optB88-vdW gives cubic barium titanium oxide (Pm-3m) a shear modulus (Hill average) of 111.3 GPa, a Young's modulus (Hill average) of 274.0 GPa, an elastic constant C11 of 295.3 GPa, an elastic constant C12 of 106.4 GPa and an elastic constant C44 of 124.3 GPa. When it is measured, the Young's modulus is 120 GPa (cubic, ceramic, above Tc), the C11 is 214 GPa (cubic), the C12 is 140 GPa (cubic) and the C44 is 119 GPa (cubic). When BaTiO3 (P4mm) is measured, the shear modulus is 37 GPa (298 K).
DFT (PBEsol) gives cristobalite-like boron phosphate (ε_biax = +2.25% in the (001) plane) a volume of 11.0 Å³/atom. Measurements on unstrained BPO4 (I-4) find a volume of 10.38 Å³/atom (diffraction).